Simulation summary

Y₃SiC (Pm3̄m), in the unit cell of Sc₃SiC; LDA; electronic DOS in a window of about ±0.2 eV centered on the Fermi energy 0.322 states/eV per atom
BiAuO₂ (C2/m); HSE06; formation enthalpy -0.65 eV atom⁻¹
CsIrTe2 (R-3m), +2.25% uniaxial strain along [0001], other dimensions held; HSE06; computed band gap Eg 1.58 eV
InCuNiNb (F4̄3m), in the unit cell of HfNiCuIn; r2SCAN; lowest optical phonon frequency at Γ (imaginary shown as negative) 118.8 cm-1
AuNbZr₂N (P4/mmm); PBEsol (remark: without LO-TO splitting); highest phonon wavenumber at q = 0 (without LO–TO splitting) 678 cm-1
Au₉Pt₂Ni (C2/m); PBEsol; lowest optical phonon frequency at Γ (imaginary shown as negative) 41.06 cm-1
SnSiGe₂ (Fmm2), (010) biaxial strain, ε = +3%; GFN1-xTB (tight binding); atomic volume 27.2 Å³ per atom
NbNiSi (P-62m); optB86b-vdW; atomic volume 13.5 Å³ per atom
Mo2SnN (R3m); PBEsol (remark: doubtful: the cell is unstable against strain in DFT); elastic constant C11 208.2 GPa; elastic constant C12 241.9 GPa; elastic constant C13 128.1 GPa; elastic constant C33 327.3 GPa; elastic constant C44 40.61 GPa
AlNaH₂ (Cmcm); LAK; computed minimum vertical band gap 1.124 eV
AlB₅N₆ (P3m1), +2.25% (0001) biaxial strain, out-of-plane dimension fixed; HSE06+BSE; binding energy Eb of the lowest-energy direct exciton 0.751 eV; optical gap (lowest bright exciton) 5.860 eV; n_BSE(589 nm) 2.155
Al₆GaN₄As₃ (R3m); r2SCAN; atomic volume 15.2 Å³ per atom
Rh2Co4AlGa5 (I4/mmm); r2SCAN; crystal density 9.230 g/cm³; average distance from each atom to its closest neighbor 2.490 Å; lattice constant a 4.111 Å; lattice parameter c 17.40 Å; average Rh-site bond length (14 nearest neighbors) 2.733 Å
NbSe (P63/mmc), on the lattice of NbS; PBEsol; electronic DOS in a window of about ±0.2 eV centered on the Fermi energy 0.591 states/eV per atom; average band velocity magnitude at EF 5.667 10⁵ m/s
Ga₄InPSb₄ (I4̄); r2SCAN; hole effective mass mh* harmonically averaged over directions 0.082 m_e
NiLa₂Ba (R3m); r2SCAN; formation enthalpy -0.07 eV atom⁻¹
In₂TeS₄ (C2/m), -2.25% (001) biaxial strain, out-of-plane dimension fixed; HSE06+D3; average distance from each atom to its closest neighbor 2.462 Å; minimum distance from S to its nearest neighbors 2.392 Å; first-shell S bond distance (max.) 2.560 Å
La₃PS₂ (Immm), in the unit cell of Y₃PS₂; r2SCAN (remark: without LO-TO splitting); highest phonon wavenumber at q = 0 (without LO–TO splitting) 340 cm-1
InRh₃CaGe (P6̄m2); LDA; formation enthalpy -0.51 eV atom⁻¹
Al₂CuSi (P6₃/mmc); SevenNet-l3i5 (machine-learned potential) (remark: doubtful: it relaxed to a cell whose proportions differ from the given one's by over 8%; without LO-TO splitting); highest phonon wavenumber at q = 0 (without LO–TO splitting) 356 cm-1
Si7Ge (P-43m); PET-OMat-S (machine-learned potential); formation enthalpy 0.01 eV atom⁻¹
CoSi (Pnma), under uniaxial strain of +1% in the [010] direction, other dimensions fixed; r2SCAN; average distance from each atom to its closest neighbor 2.270 Å; minimum distance from Co to its nearest neighbors 2.270 Å; first-shell Co bond distance (max.) 2.359 Å
R-Nb₂O₅; HSE06+D3(BJ); atomic volume 13.7 Å³ per atom [observed: volume = 14.64 Å³/atom (diffraction)]
Ca₆SeTe₂S₃ (C2); HSE06; average distance between Te and its 6 nearest neighbours 3.087 Å; average distance between S and its 6 nearest neighbours 2.931 Å
B₃P₂N (P3m1); HSE06; computed band gap Eg 1.27 eV
Na₅BrI₄ (I4/mmm); PET-MAD-S 1.6 (machine-learned potential); Voigt–Reuss–Hill shear modulus 12.01 GPa; Young's modulus E in the Hill approximation 29.66 GPa; elastic constant C11 33.94 GPa; elastic constant C12 13.19 GPa; elastic constant C13 8.43 GPa; elastic constant C33 39.58 GPa
SrPb₃O₄ (Cmmm); PBEsol; atomic volume 17.2 Å³ per atom
Ag₂BaSiSe₄ (I4̄2m), (001) biaxial strain, ε = +1.5%; MS-B86bl; total energy per atom referenced to zero strain 2.422 meV per atom; average in-plane stress (tensile positive) 0.977 GPa
AsGa₂Al₂N₅ (R3m); SevenNet-l3i5 (machine-learned potential); atomic volume 11.9 Å³ per atom
wurtzite HgS; PBEsol; formation enthalpy -0.20 eV atom⁻¹ [observed: HgS (phase not stated): formation enthalpy = -58.2 kJ/mol (298 K)]
PtRh₂Ir (I4̄m2); LDA (remark: without LO-TO splitting); highest phonon wavenumber at q = 0 (without LO–TO splitting) 235 cm-1
VScO₄ (Cmcm); r2SCAN; formation enthalpy -3.16 eV atom⁻¹